First-principles data

r2SCAN predicts that B3C5CeU3 (Pmm2) has a volumetric mass density of 10.97 g/cm3, an average distance from each atom to its closest neighbor of 1.814 Å, a lattice parameter a of 3.280 Å, a unit-cell edge length b of 3.679 Å, a c lattice constant of 11.88 Å and a mean separation ⟨d⟩ between uranium and its 11 closest neighbors of 2.612 Å. r2SCAN gives CoNiSnY2 (Pm) a volumetric mass density of 6.850 g/cm3, an average distance from each atom to its closest neighbor of 2.623 Å, a mean separation ⟨d⟩ between nickel and its 9 closest neighbors of 2.747 Å and a mean separation ⟨d⟩ between cobalt and its 9 closest neighbors of 2.743 Å. r²SCAN+D3(BJ) gives Pt3S2Se3Te (Cm) a volumetric mass density of 8.840 g/cm3, an average distance from each atom to its closest neighbor of 2.463 Å, a lattice parameter a of 12.36 Å, a unit-cell edge length b of 3.719 Å, a c lattice constant of 8.392 Å and a β angle of the conventional unit cell of 98.98 °. r2SCAN predicts that ScAgGe (P-62m) has a volumetric mass density of 6.791 g/cm3, an average distance from each atom to its closest neighbor of 2.703 Å, a lattice parameter a of 6.882 Å, a c lattice constant of 4.033 Å and a mean separation ⟨d⟩ between silver and its 12 closest neighbors of 2.961 Å. As measured, it has a = 6.865 Å (Guinier powder X-ray diffraction). r²SCAN+D3(BJ) gives Pt2NiPdS8 (P-1) a volumetric mass density of 6.394 g/cm3, an average distance from each atom to its closest neighbor of 2.320 Å, a lattice parameter a of 6.047 Å, a unit-cell edge length b of 6.059 Å, a c lattice constant of 7.027 Å and a mean separation ⟨d⟩ between nickel and its 6 closest neighbors of 2.285 Å. r2SCAN predicts that AsGaIn3P2Sb (Cm) has a volumetric mass density of 5.141 g/cm3, an average distance from each atom to its closest neighbor of 2.535 Å, a lattice parameter a of 14.71 Å, a unit-cell edge length b of 8.503 Å, a c lattice constant of 8.496 Å and a β angle of the conventional unit cell of 125.1 °. rVV10 gives NbSe8V3 (Imm2) a volumetric mass density of 5.609 g/cm3, an average distance from each atom to its closest neighbor of 2.548 Å, a lattice parameter a of 3.419 Å, a unit-cell edge length b of 25.68 Å, a c lattice constant of 5.918 Å and a mean separation ⟨d⟩ between niobium and its 6 closest neighbors of 2.611 Å. HSE06 gives Ba2LaO8RuSrZn (Amm2) a volumetric mass density of 6.416 g/cm3, an average distance from each atom to its closest neighbor of 2.137 Å, a lattice parameter a of 5.636 Å, a unit-cell edge length b of 5.613 Å, a c lattice constant of 13.02 Å and a mean nearest-neighbor distance dNN(Sr) of 2.660 Å. r2SCAN predicts that Ag4Au4Hf (Cm) has a volumetric mass density of 14.43 g/cm3, an average distance from each atom to its closest neighbor of 2.846 Å, a lattice parameter a of 12.58 Å, a unit-cell edge length b of 4.054 Å, a c lattice constant of 8.874 Å and a β angle of the conventional unit cell of 134.7 °. PBEsol predicts that AgAu5Ga8Sr2 (I4mm) has a volumetric mass density of 9.317 g/cm3, an average distance from each atom to its closest neighbor of 2.709 Å, a lattice parameter a of 6.153 Å, a c lattice constant of 17.19 Å, a mean separation ⟨d⟩ between silver and its 5 closest neighbors of 2.650 Å and a mean separation ⟨d⟩ between gold and its 5 closest neighbors of 2.633 Å. r²SCAN+D3(BJ) gives In5SbTe9 (P31m) a volumetric mass density of 6.353 g/cm3, an average distance from each atom to its closest neighbor of 2.903 Å, a lattice parameter a of 7.354 Å, a c lattice constant of 10.29 Å, a mean separation ⟨d⟩ between antimony and its 6 closest neighbors of 3.068 Å and a mean separation ⟨d⟩ between indium and its 6 closest neighbors of 3.011 Å. r2SCAN gives Ca4GePt4Si3 (R3) a volumetric mass density of 7.044 g/cm3, an average distance from each atom to its closest neighbor of 2.594 Å, a lattice parameter a of 9.025 Å, a c lattice constant of 11.00 Å, a mean separation ⟨d⟩ between silicon and its 3 closest neighbors of 2.304 Å and a mean separation ⟨d⟩ between germanium and its 3 closest neighbors of 2.398 Å. r2SCAN gives Ag2Co2CuRu (C2/m) a volumetric mass density of 9.857 g/cm3, an average distance from each atom to its closest neighbor of 2.526 Å, a lattice parameter a of 9.513 Å, a unit-cell edge length b of 5.371 Å, a c lattice constant of 8.032 Å and a β angle of the conventional unit cell of 125.1 °. r2SCAN gives Ba3Mg2Cd2Au4 (Imm2) a volumetric mass density of 8.204 g/cm3, an average distance from each atom to its closest neighbor of 2.994 Å, a lattice parameter a of 4.542 Å, a unit-cell edge length b of 15.70 Å, a c lattice constant of 8.365 Å and a mean separation ⟨d⟩ between magnesium and its 10 closest neighbors of 3.221 Å. PBEsol gives FeRu4Co4Ni (P4/m) a volumetric mass density of 10.70 g/cm3, an average distance from each atom to its closest neighbor of 2.423 Å, a lattice parameter a of 6.604 Å, a c lattice constant of 2.685 Å, a mean separation ⟨d⟩ between iron and its 8 closest neighbors of 2.324 Å and a mean separation ⟨d⟩ between ruthenium and its 8 closest neighbors of 2.535 Å. r2SCAN predicts that V12Ir3Rh (Fm-3) has a volumetric mass density of 9.942 g/cm3, an average distance from each atom to its closest neighbor of 2.450 Å, a lattice parameter a of 9.519 Å, a mean separation ⟨d⟩ between iridium and its 12 closest neighbors of 2.660 Å and a mean separation ⟨d⟩ between rhodium and its 12 closest neighbors of 2.663 Å.